DFT results

Formula & Space group & Theory & Volume [Å³/atom] & lab value \\
\hline
NaCaSc3Te6 & C2 & r²SCAN+rVV10 & 30.2 & - \\
tetragonal Ir$_{5}$Mg$_{2}$SiB$_{2}$ & No. 127 & DFT (r2SCAN) & 12.6 & volume = 12.56 Å³/atom (diffraction) \\
ThPt2 & I4/mmm & r²SCAN+rVV10 & 20.8 & - \\
orthorhombic BiMg$_{2}$O$_{6}$As & No. 63 & r²SCAN+rVV10 & 12.9 & - \\
Ruddlesden-Popper Zn$_{2}$K$_{3}$F$_{7}$ & - & r²SCAN+rVV10 & 14.2 & volume = 14.60 Å³/atom (diffraction) \\
orthorhombic Sn$_{3}$Co$_{2}$Fe & No. 65 & DFT (r2SCAN) & 17.5 & - \\
rhombohedral RuMg$_{3}$O$_{6}$ & No. 146 & DFT (r2SCAN) & 10.3 & - \\
tetragonal AlFe$_{8}$ & No. 139 & OFR2 & 11.2 & - \\
monoclinic TcCr$_{2}$Se$_{4}$ & No. 12 & r²SCAN+rVV10 & 18.9 & - \\
tetragonal Zn$_{2}$Ni$_{5}$Sb & No. 139 & DFT (r2SCAN) & 12.1 & - \\
hexagonal Al$_{3}$OsEr$_{2}$ & No. 194 & DFT (r2SCAN) & 18.6 & - \\
rhombohedral NiBa$_{3}$O$_{4}$ & No. 167 & r²SCAN+rVV10 & 18.1 & - \\